Calculated properties

BiAlSe₃ (Cmc2₁) by r2SCAN+rVV10 -> magnetization M 0.00 μ_B/atom
Ti₂CSb (P6₃/mmc), (101̄1) slab by DFT (PBEsol) -> γ_surf 1.62 J/m²
Hf₂ZrC₂ (R3̄m) by r2SCAN meta-GGA -> Wulff shape elongation 1, equilibrium crystal shape (ECS) flatness 1.27, percentage of total facet area from the dominant form in the equilibrium morphology 44 %, mean specific surface energy of the Wulff polyhedron 1.97 J/m², E_f of a 5 nm nanoparticle -0.614 eV per atom, Wulff shape sphericity Ψ 0.87
Zn₂Zr₃O₈ (P6₃mc), (101̄3) slab by r2SCAN meta-GGA -> γ_surf 0.98 J/m²
KMgAs (P4/nmm) by r2SCAN meta-GGA -> bulk modulus K 30 GPa
Zn₂GeS₄ (I4̄2m) by HSE06 hybrid DFT -> calculated minimum direct band gap 3.61 eV, calculated band gap with SOC 3.59 eV
ZnMo₂Re₂S₈ (Imm2) by an optimally tuned hybrid (PBE-based, with a spin-orbit correction) -> excess of the minimum direct energy gap over E_g as predicted by the optimally tuned hybrid 0.09 eV
V₄W₃ (I4/mmm), (102) slab by r2SCAN meta-GGA -> WF 3.94 eV
Sc₁₅IrW₁₆N₄₈ (P1) by HSE06 hybrid DFT -> calculated E_gap 1.81 eV
hexagonal Ni₃Sn, (112̄0) slab, nonmagnetic calculation by r2SCAN meta-GGA -> WF 4.27 eV
AgZn2InTe4 (I-42m) by HSE06 hybrid DFT -> calculated E_gap 1.53 eV
Co2FeSi (Fm-3m) by r2SCAN meta-GGA -> maximum local magnetic moment 3.10 μB, μ_0M_s 1.59 T, Fermi-level spin polarization magnitude 70 % [experiment: ordered moment 2.6 μB (L2_1 full Heusler, for Fe, 300 K, XMCD at L2), saturation magnetisation 1.546 T (bulk)]
Zr₄Pd₂N (Fd3̄m) by RPBE (remark: −1.17 eV on another face) -> H adsorption energy (RPBE) -0.969 eV
Cr3Si-type Nb₃Sb, (111) slab by r2SCAN meta-GGA -> WF 3.81 eV
Rb₂PdSe₂ (Immm), (001) slab by r2SCAN+rVV10 -> γ_surf 0.50 J/m²
CaGa5 (P6/mmm), (11-20) surface by DFT-LDA -> γ_surf 0.44 J/m²
beta-As2Te3 (R-3m) by r2SCAN+D4 -> E_exf per unit area 18.4 meV Å⁻², E_exf (no vdW term) 6.7 meV Å⁻²
Y₃WO₇ (C222₁) by r2SCAN meta-GGA (remark: the magnetic order is undecided) -> maximum local magnetic moment 0.42 μB, μ_0M_s 0.08 T, FM stabilisation energy against the most favourable competing order 0.0 meV per magnetic atom
Sn4Se4Br (I4/m) by r2SCAN+rVV10 -> atomic volume 28.8 A^3/atom
Pt₃P₂S₈ (P3̄m1), (0001) slab by r2SCAN meta-GGA -> E_vac − E_VBM 6.47 eV
HeCa₁₆ (Im3̄m), nonmagnetic calculation by r2SCAN meta-GGA -> atomic volume 41.5 A^3/atom
Sc₃CrO₆ (R3̄) by r2SCAN+U -> bulk modulus K 191 GPa
Sc₃MnC₃ (Cmcm) by r2SCAN meta-GGA -> atomic volume 13.2 A^3/atom
MnRh2Se4 (C2/m) by r2SCAN+rVV10 -> density 7.04 g/cm³, E_compound − E_competing phases 29 meV atom⁻¹, E_coh 4.31 eV per atom